Simulation summary

NiTaO4 (space group P2/c) was studied in HSE, where its theoretical smallest valence-to-conduction band separation at the same k-point equals 1.90 eV and its theoretical band gap with SOC equals 1.58 eV.

Within HSE, Cs₃AuCl₂ (space group Immm) is found to have a theoretical smallest valence-to-conduction band separation at the same k-point of 3.73 eV, a theoretical band gap with SOC of 3.64 eV and a theoretical minimum direct band gap with spin-orbit coupling of 3.64 eV.

Within GW (G₀W₀@r2SCAN), MgSeO₃ (magnesium selenite) (space group Pnma) is found to have a theoretical smallest valence-to-conduction band separation at the same k-point of 7.10 eV, a QP renormalization factor Z_VBM of 0.80, a CBM quasiparticle weight Z of 0.83, a theoretical band gap with SOC of 6.77 eV and a theoretical minimum direct band gap with spin-orbit coupling of 7.09 eV.

LaAgGeTe₃ (space group P2₁/m) was studied in r2SCAN+rVV10, where its theoretical smallest valence-to-conduction band separation at the same k-point equals 1.34 eV and its theoretical band gap with SOC equals 1.08 eV.

Within r²SCAN, NaCa₂AcO₄ (space group I4/mmm) is found to have a theoretical smallest valence-to-conduction band separation at the same k-point of 3.40 eV and a theoretical band gap with SOC of 2.94 eV.

Ba₂OsOF₆ (space group Cc) was studied in HSE, where its theoretical smallest valence-to-conduction band separation at the same k-point equals 2.44 eV.

WMo2Te4Se2 (space group P3m1) was studied in HSE, where its theoretical smallest valence-to-conduction band separation at the same k-point equals 0.46 eV, its theoretical band gap with SOC equals 0.13 eV and its theoretical minimum direct band gap with spin-orbit coupling equals 0.13 eV.

NaLiMgGe (space group F4̄3m) was studied in HSE, where its theoretical smallest valence-to-conduction band separation at the same k-point equals 1.01 eV and its theoretical band gap with SOC equals 0.22 eV.

Within HSE, KTl3In2Cl6 (space group C2/m) is found to have a theoretical smallest valence-to-conduction band separation at the same k-point of 2.86 eV, a theoretical band gap with SOC of 2.73 eV and a theoretical minimum direct band gap with spin-orbit coupling of 2.73 eV.

KLiHgS₂ (space group I4̄m2) was studied in r²SCAN, where its theoretical smallest valence-to-conduction band separation at the same k-point equals 1.43 eV and its theoretical band gap with SOC equals 1.42 eV.

CsK₃Bi₂O₅ (space group Cm) was studied in HSE, where its theoretical smallest valence-to-conduction band separation at the same k-point equals 4.21 eV, its theoretical band gap with SOC equals 3.80 eV and its theoretical minimum direct band gap with spin-orbit coupling equals 4.08 eV.

Sr₇CaRh₂O₁₂ (space group R32) was studied in HSE, where its theoretical smallest valence-to-conduction band separation at the same k-point equals 1.48 eV.

Within HSE, BiCuO₂ (space group P6₃/mmc) is found to have a theoretical smallest valence-to-conduction band separation at the same k-point of 2.64 eV, a theoretical band gap with SOC of 1.06 eV and a theoretical minimum direct band gap with spin-orbit coupling of 2.37 eV.

Within HSE, FeSi-type RuSi (space group P213) is found to have a theoretical smallest valence-to-conduction band separation at the same k-point of 0.83 eV and a theoretical band gap with SOC of 0.66 eV. In experiments on it, the band gap is 0.26 eV (electrical transport).

CsGd₂Ag₃Se₅ (space group Cmcm) was studied in HSE, where its theoretical smallest valence-to-conduction band separation at the same k-point equals 2.11 eV.

RbCeIn₂Cl₆ (space group R3) was studied in r2SCAN+U, where its theoretical smallest valence-to-conduction band separation at the same k-point equals 2.16 eV.

Sr₄As₂O (space group P2₁/m) was studied in HSE, where its theoretical smallest valence-to-conduction band separation at the same k-point equals 0.85 eV and its theoretical band gap with SOC equals 0.83 eV.

Rb₂HgO₂ (space group I4/mmm) was studied in r²SCAN, where its theoretical smallest valence-to-conduction band separation at the same k-point equals 2.62 eV and its theoretical band gap with SOC equals 2.50 eV.

C₆H₄F₂O (difluorophenol) (space group P2₁2₁2₁) was studied in HSE, where its theoretical smallest valence-to-conduction band separation at the same k-point equals 5.42 eV and its theoretical band gap with SOC equals 5.34 eV.

Cu₈GeS₆ (space group Pmn2₁) was studied in HSE, where its theoretical smallest valence-to-conduction band separation at the same k-point equals 1.81 eV and its theoretical band gap with SOC equals 1.80 eV.

Within HSE, Ba₃In₂O₆ (space group I4/mmm) is found to have a theoretical smallest valence-to-conduction band separation at the same k-point of 2.84 eV and a theoretical band gap with SOC of 2.10 eV. In the lab, it shows a band gap of 2.8 eV (tetragonal, powder).

CdZn₂Se₃ (space group Cc) was studied in HSE, where its theoretical smallest valence-to-conduction band separation at the same k-point equals 2.07 eV, its theoretical band gap with SOC equals 1.94 eV and its theoretical minimum direct band gap with spin-orbit coupling equals 1.94 eV.

Within HSE, TbPS₄ (terbium thiophosphate) (space group I4₁/acd) (remark: 4f levels left out) is found to have a theoretical smallest valence-to-conduction band separation at the same k-point of 3.24 eV.

Within HSE, Tl2SrPbO6 (space group R3) is found to have a theoretical smallest valence-to-conduction band separation at the same k-point of 1.00 eV, a theoretical band gap with SOC of 0.97 eV and a theoretical minimum direct band gap with spin-orbit coupling of 0.98 eV.

HgAs₂S₄ (space group C2/m) was studied in HSE, where its theoretical smallest valence-to-conduction band separation at the same k-point equals 1.98 eV, its theoretical band gap with SOC equals 1.97 eV and its theoretical minimum direct band gap with spin-orbit coupling equals 1.97 eV.

Within HSE, SrCaU₂O₈ (space group R3̄m) is found to have a theoretical smallest valence-to-conduction band separation at the same k-point of 4.01 eV, a theoretical band gap with SOC of 3.49 eV and a theoretical minimum direct band gap with spin-orbit coupling of 3.77 eV.

Na₂UV₂O₆ (space group C2/m) was studied in HSE, where its theoretical smallest valence-to-conduction band separation at the same k-point equals 1.03 eV.

Within HSE, β-Na₂PO₃F is found to have a theoretical smallest valence-to-conduction band separation at the same k-point of 6.56 eV and a theoretical band gap with SOC of 6.56 eV.

Within r2SCAN+rVV10, LiYCdBr6 (space group P-31c) is found to have a theoretical smallest valence-to-conduction band separation at the same k-point of 3.85 eV.

ZnV₃O₈ (space group Iba2) was studied in HSE, where its theoretical smallest valence-to-conduction band separation at the same k-point equals 2.97 eV.

Within r²SCAN, SrZnBiH (space group P3m1) is found to have a theoretical smallest valence-to-conduction band separation at the same k-point of 0.83 eV and a theoretical band gap with SOC of 0.29 eV.

CeMoO4Cl (space group P21/c) was studied in HSE, where its theoretical smallest valence-to-conduction band separation at the same k-point equals 2.70 eV.